[PBE+U] Ni8Cr3CdO16 (space group P-4m2): maximum local spin moment = 2.240 Bohr magnetons
[PBE+U] ilmenite-type nickel titanium trioxide, ε_[1-100] = -1.2%, uniaxial: maximum local spin moment = 1.742 Bohr magnetons; vs experimental value: unstrained NiTiO3 (R-3): ordered moment 2.25 μB (powder, for Ni, neutron diffraction)
[PBE+U] Pd9EuGd2As6 (space group C2/m): maximum local spin moment = 6.910 Bohr magnetons
[HSE06] TiZrMn2O6 (space group R3), biaxially strained by +2.4% in the (0001) plane (remark: not the ground state): maximum local spin moment = 4.566 Bohr magnetons
[PBEsol] InSbNi2O6 (space group R3), -3% biaxial strain parallel to (0001), zero out-of-plane strain: maximum local spin moment = 1.331 Bohr magnetons, strain-induced change in total energy = 29.89 meV per atom, ⟨σ∥⟩ (tension positive) = -15.07 GPa; vs experimental value: unstrained InSbNi2O6 (trigonal corundum-related Ni3TeO6 type, R3): ordered moment 1.89 μB (for Ni, 1.7 K, neutron powder diffraction)
[PW91] NaFeF3 (sodium iron trifluoride) (space group Cmcm), ferromagnetically ordered: maximum local spin moment = 3.680 Bohr magnetons; vs experimental value: NaFeF3 (Pnma): ordered moment 4.25 μB (for Fe, at 2 K, by neutron diffraction, on a powder)
[HSE03] CrMgO2 (space group R-3m) (remark: not the ground state): maximum local spin moment = 1.687 Bohr magnetons
[PBE+U] NiRbGe3O8 (space group C2): maximum local spin moment = 2.130 Bohr magnetons
[PBEsol] CaMnBi2 (space group I-4m2), +4.5% uniaxial strain along [100]: maximum local spin moment = 3.645 Bohr magnetons, strain-induced change in total energy = 10.36 meV per atom, uniaxial tensile stress (negative in compression) = 2.906 GPa; vs experimental value: unstrained CaMnBi2 (P4/nmm): ordered moment 3.68 μB (single crystal, for Mn, 50 K, single-crystal neutron diffraction)
[PBE+U] Cs3CrF6 (space group Fm-3m): maximum local spin moment = 2.920 Bohr magnetons
[PBE+U] Ni3Mn4TlO12 (space group Im-3): maximum local spin moment = 3.480 Bohr magnetons
[HSE06] BaSrV2S6 (space group P-6m2): maximum local spin moment = 1.463 Bohr magnetons
[LDA] NiZn2O3 (space group P-3m1): maximum local spin moment = 1.477 Bohr magnetons
[PBE] PdCo4Fe5 (space group P4/mmm): maximum local spin moment = 2.891 Bohr magnetons
[PBE] Al8Ga8Pt7V6 (space group Fm-3m): maximum local spin moment = 1.360 Bohr magnetons
[HSEsol] Fe3AsO7 (space group R3m), ferromagnetically ordered: maximum local spin moment = 4.235 Bohr magnetons